DFT results

Li₂TaNbO₆ (R3̄)
functional: HSE06@PBE
calculated minimum direct band gap: 4.913 eV

Na3As-type Li₃P
functional: PBEsol
calculated minimum direct band gap: 2.037 eV

TiPI (P3m1)
functional: HSE06
calculated minimum direct band gap: 1.412 eV

MgGeN2 (R3m)
functional: r²SCAN
calculated minimum direct band gap: 0.614 eV
measured: MgGeN2 (Pna21): band gap 4.28 eV (film, optical transmittance)

Ge2N2O (Cmc21)
functional: HSE06
calculated minimum direct band gap: 4.221 eV

In₂AlSb₂As (Imm2)
functional: HSE06
calculated minimum direct band gap: 0.788 eV

ZrO₂, slab model of the (010) surface, thickness ~8 Å, Sn replacing the outermost Zr atoms
functional: HSE06@PBE
calculated minimum direct band gap: 3.324 eV

BN (P6̄m2), free-standing 2D crystal, 3-layer-thick film
functional: PBE0@PBE
calculated minimum direct band gap: 6.688 eV
measured: BN (hexagonal (h-BN), P63/mmc): smallest direct gap 6.45 eV (film, doped, 300 K, photocurrent excitation spectroscopy)

(110) tetragonal LaVO₄ surface, 7.9 Å thick layer
functional: HSE06
calculated minimum direct band gap: 4.421 eV

LiBiO3 (R-3c), (11-20) surface, 10.8 Å film
functional: PBE0@PBE
calculated minimum direct band gap: 1.948 eV
measured: bulk LiBiO3 (Pccn): optical gap 1.7 eV (diffuse reflectance)

Ga3As2Sb (Imm2)
functional: HSE06@PBE
calculated minimum direct band gap: 0.799 eV

(112̄0) Ca₂Cl₃Br surface (P6̄m2), 11.8 Å thick layer
functional: revPBE+D3(BJ)
calculated minimum direct band gap: 4.329 eV

CdSe, slab model of the (101̄0) surface, with a thickness of about 15 Å
functional: RPBE
calculated minimum direct band gap: 1.218 eV

(112̄0) CdScInO₄ surface (R3m), 5.2 Å thick layer
functional: PBE
calculated minimum direct band gap: 1.383 eV

(101̄0) Al₅GaN₆ surface (P31m), 14.1 Å thick layer
functional: HSE06@PBE
calculated minimum direct band gap: 4.239 eV

(110) antifluorite Li₂S surface (Fm3̄m), 4.0 Å thick layer
functional: HSE06
calculated minimum direct band gap: 4.395 eV